Calculated properties

HLE17 predicts that tin(IV) selenide (R-3m) has a theoretical smallest direct gap of 1.250 eV. When SnSe2 (P-3m1) is measured, the smallest direct gap is 1.62 eV (optical measurement).
HSE06 gives HfNb<sub>4</sub> (C2/m) a density of states within about 0.2 eV of the Fermi level of 1.074 states/eV per atom.
r²SCAN predicts that A15 V3Sn (Pm-3n) (-0.5% biaxial strain in the (111) plane) has a volume of 15.0 Å³ per atom. When unstrained V3Sn (Pm-3n) is measured, the volume is 14.99 Å³/atom (diffraction).
GGA-PBEsol predicts that Pb3Cd2S3Te2 (R3m) has a mean electron effective mass of 0.20 electron masses.
BEEF-vdW gives neptunium (P4/nmm) a density of states within about 0.2 eV of the Fermi level of 2.310 states/eV per atom, a mean Fermi velocity of 2.070 10⁵ m/s and an energy relative to the Pnma structure of 65.65 meV/atom.
MACE-MPA-0 (machine-learned potential) predicts that RhCs2Cl4IBr (I4mm) (remark: doubtful: it relaxed to a cell whose proportions differ from the given one's by over 8%) has a bulk modulus of 9 GPa.
LDA predicts that B2 RhFe has an elastic Debye temperature of 383.2 K.
vdW-DF-C09 predicts that ScPd<sub>2</sub>Ga<sub>4</sub> (R-3m) (uniaxial strain ∥ [11-20]: -1%) has a density of states within about 0.2 eV of the Fermi level of 0.365 states/eV per atom.
LDA gives Ba<sub>2</sub>IrO<sub>4</sub> (I4/mmm) ((001) plane strained biaxially by +2%, remaining dimensions unchanged) a density of states within about 0.2 eV of the Fermi level of 0.551 states/eV per atom, an energy relative to the unstrained cell of 12.32 meV/atom and a mean in-plane stress, positive in tension of 6.646 GPa.
r²SCAN predicts that Ti<sub>3</sub>CoIr<sub>2</sub>Si<sub>3</sub> (P3m1) has a theoretical band gap of 0.00 eV.
rVV10 gives nitrogen oxychloride (Pnma) a formation energy of -0.17 eV per atom.
r²SCAN gives Co<sub>2</sub>NiAl<sub>4</sub> (R-3m) a density of states within about 0.2 eV of the Fermi level of 0.411 states/eV per atom, a shear modulus (Hill average) of 100.9 GPa, a Young's modulus (Hill average) of 249.9 GPa, an elastic constant C11 of 309.1 GPa, an elastic constant C12 of 97.00 GPa and an elastic constant C13 of 86.47 GPa.
SevenNet-0 (machine-learned potential) predicts that BeZn<sub>4</sub>Se<sub>2</sub>Te<sub>3</sub> (R3m) has a bulk modulus of 49 GPa.
PBEsol+DMFT predicts that Na<sub>2</sub>FeH<sub>4</sub> (I4/mmm) has a largest lasting moment of a d shell in the paramagnet of 0.869 μB, a largest instantaneous moment of a d shell of 1.536 μB and a mass enhancement of the quasiparticles of 2.906.
SevenNet-0 (machine-learned potential) gives mercury tetraborate (Cmcm) a bulk modulus of 187 GPa.
r²SCAN gives HfPdSi (Pnma) (ε<sub>biax</sub> = -3% in the (001) plane) a theoretical band gap of 0.00 eV.
PET-OMat-S (machine-learned potential) predicts that Fe<sub>3</sub>CuSi<sub>4</sub> (R3) has a bulk modulus of 198 GPa.
r²SCAN predicts that TiNi<sub>6</sub>As (P4/mmm) has a volume of 11.3 Å³ per atom.
SOGGA11 predicts that Sr<sub>2</sub>LaMn<sub>2</sub>O<sub>7</sub> (I4mm) (AFM stacking of FM (100) layers) has a theoretical band gap of 0.00 eV.
HSE06 gives URhAl (P-62m) (uniaxial strain ∥ [0001]: +2.25%) a density of states within about 0.2 eV of the Fermi level of 0.482 states/eV per atom, a spin polarisation near the Fermi level of 7.11 % and a largest spin moment on one atom of 1.987 μB. In experiments on unstrained URhAl (ZrNiAl type, P-62m), the ordered moment is 0.94 μB (for U, polarized neutron diffraction).
HISS predicts that ScCuTe<sub>2</sub> (R-3m) has a theoretical smallest direct gap of 2.074 eV.
PBEsol+D3 gives famatinite Cu<sub>3</sub>SbS<sub>4</sub> (+1% strain along the [001] axis, no transverse cell relaxation) a density of states within about 0.2 eV of the Fermi level of 0.219 states/eV per atom.
r2SCAN+SOC predicts that CaPb<sub>3</sub>Ge<sub>2</sub>O<sub>8</sub> (C2) (uniaxial strain ∥ [010]: -1%) has a theoretical band gap of 3.11 eV.
mBJ gives Rb<sub>2</sub>LaReN<sub>4</sub> (I-4) a theoretical band gap of 2.98 eV.
GGA-PBEsol predicts that Ti<sub>8</sub>CdCu<sub>3</sub> (C2/m) (uniaxial strain ∥ [001]: -1.2%) has a density of states within about 0.4 eV of the Fermi level of 0.888 states/eV per atom, an energy relative to the unstrained cell of 0.467 meV/atom and a uniaxial stress, positive in tension of -0.828 GPa.
r2SCANh gives In<sub>2</sub>Al<sub>2</sub>STe<sub>3</sub> (P3m1) a theoretical smallest direct gap of 1.349 eV.
LDA predicts that W<sub>2</sub>Mo<sub>2</sub>SeTe<sub>7</sub> (P3m1) (uniaxial strain ∥ [1-100]: +1%) has a theoretical band gap of 0.28 eV.
GGA-PBEsol gives strontium metavanadate (P-31m) a volume of 12.6 Å³ per atom. When SrV2O6 (Pnma) is measured, the volume is 12.49 Å³/atom (diffraction).
HSE06 gives BaPdGa<sub>6</sub> (P4/mmm) (remark: doubtful: it includes the strain energy of another functional's geometry) a formation energy of -0.53 eV per atom.
PBEsol+D3(BJ) predicts that MgHgZnCdS<sub>4</sub> (Cm) has a theoretical smallest direct gap of 1.139 eV.
WC predicts that Li<sub>2</sub>CoCrO<sub>4</sub> (C2/m) has a hole mass (harmonic mean over directions) of 2.746 m_e and a largest spin moment on one atom of 2.474 μB.
r²SCAN predicts that Co<sub>2</sub>Cu<sub>2</sub>Ni (P-1) (P-1-ordered, unlike-pair fraction 61%) has an energy relative to the C2/m order of -3.661 meV/atom, a Poisson's ratio (Hill average) of 0.334, a longitudinal speed of sound in a polycrystal of 5.482 km/s, a transverse speed of sound in a polycrystal of 2.739 km/s and an elastic Debye temperature of 410.5 K.